[PBE] RbLaAl2As2 (Pm): cell volume per atom = 34 A^3/atom
[EAM (force field)] tetragonal Fe9Pd2Pt (P4/mmm, #123): cell volume per atom = 12 A^3/atom
[r²SCAN] trigonal HgSeTe2Zn2 (P3m1, #156): cell volume per atom = 29 A^3/atom
[PET-OMat-S (machine-learned potential)] cubic perovskite lanthanum cobalt oxide: cell volume per atom = 11 A^3/atom; vs measured: volume = 11.15 Å³/atom (diffraction)
[PET-OMat-S (machine-learned potential)] orthorhombic NbP2Ta (Pmc21, #26): cell volume per atom = 16 A^3/atom
[MACE-MPA-0 (machine-learned potential)] monoclinic S4TiZr (P21/m, #11): cell volume per atom = 19 A^3/atom
[PBEsol] monoclinic NbSi8TaTi2 (Cm, #8), -1% uniaxial strain along [001]: cell volume per atom = 14 A^3/atom
[PET-MAD-S 1.6 (machine-learned potential)] hexagonal CoSc6Te2 (P-62m, #189), -1.5% uniaxial strain along [0001]: cell volume per atom = 21 A^3/atom
[SevenNet-l3i5 (machine-learned potential)] tetragonal Br3Cl3Ge2Na2 (P-4m2, #115): cell volume per atom = 31 A^3/atom
[LAK] wurtzite aluminium nitride, +0.75% biaxial strain in the (0001) plane: cell volume per atom = 11 A^3/atom; vs measured: unstrained AlN (P63mc): volume = 10.43 Å³/atom (diffraction)
[PET-OMAD-S (machine-learned potential)] orthorhombic Hf3O8Zr (Amm2, #38), +0.75% biaxial strain in the (010) plane: cell volume per atom = 11 A^3/atom
[CHGNet 0.3.0 (machine-learned potential)] cubic potassium niobium oxide (Pm-3m, #221), -1% biaxial strain in the (001) plane: cell volume per atom = 13 A^3/atom; vs measured: unstrained KNbO3 (P4mm): volume = 12.98 Å³/atom (diffraction)
[r2SCAN+D3(BJ)] monoclinic NbS4W (Cm, #8): cell volume per atom = 18 A^3/atom
[PET-OMat-S (machine-learned potential)] orthorhombic MoW6 (Fmmm, #69), +1% biaxial strain in the (010) plane: cell volume per atom = 16 A^3/atom
[MACE-MPA-0 (machine-learned potential)] B2 TiRu (Pm-3m), at 1.5 GPa: cell volume per atom = 14 A^3/atom; vs measured: TiRu (Pm-3m) at ambient pressure: volume = 14.47 Å³/atom (diffraction)
[PBEsol] Ag2AsO3F (C2/c), -1.5% uniaxial strain along [100]: cell volume per atom = 14 A^3/atom
[r²SCAN] tetragonal Ge2Si (I-4m2, #119), +2% biaxial strain in the (001) plane: cell volume per atom = 22 A^3/atom
[r²SCAN] Zr2Nb3C2N3 (R3m), at 6 GPa: cell volume per atom = 11 A^3/atom
[r²SCAN] orthorhombic Mo3Si8W (Immm, #71): cell volume per atom = 13 A^3/atom
[PBE] hexagonal GeInLi4 (P-6m2, #187): cell volume per atom = 17 A^3/atom
[PET-OMat-S (machine-learned potential)] cubic Ir4ScY (F-43m, #216): cell volume per atom = 18 A^3/atom
[PBE] rhombohedral Co3Sn2 (R-3m, #166) (remark: doubtful): cell volume per atom = 16 A^3/atom
[r²SCAN] tetragonal Cd7Sn (P4/mmm, #123): cell volume per atom = 22 A^3/atom
[SevenNet-0 (machine-learned potential)] monoclinic CoLi2S4V (C2/m, #12): cell volume per atom = 15 A^3/atom
[PBEsol] orthorhombic tantalum(V) oxide (Pmmn, #59), at 10 GPa: cell volume per atom = 13 A^3/atom; vs measured: Ta2O5 (Pmmm) at ambient pressure: volume = 12.73 Å³/atom (diffraction)
[rev-vdW-DF2] trigonal GaGe2InTe5 (P3m1, #156): cell volume per atom = 28 A^3/atom
[PET-MAD-S 1.6 (machine-learned potential)] Mg2TiSiO6 (R3): cell volume per atom = 9 A^3/atom
[PBE+D3] zinc-blende BP (F-43m): cell volume per atom = 11 A^3/atom; vs measured: volume = 11.68 Å³/atom (diffraction)
[PBE+D3(BJ)] monoclinic In6S3Se2Te (Cm, #8): cell volume per atom = 29 A^3/atom
[CHGNet 0.3.0 (machine-learned potential)] hexagonal C2HfSi (P63mc, #186), +3% uniaxial strain along [11-20]: cell volume per atom = 13 A^3/atom
[LDA] trigonal CoCuIn (P3m1, #156), +0.5% biaxial strain in the (0001) plane: cell volume per atom = 13 A^3/atom
[MACE-MPA-0 (machine-learned potential)] ZrNi2 (Fd-3m): cell volume per atom = 14 A^3/atom; vs measured: volume = 13.84 Å³/atom (diffraction)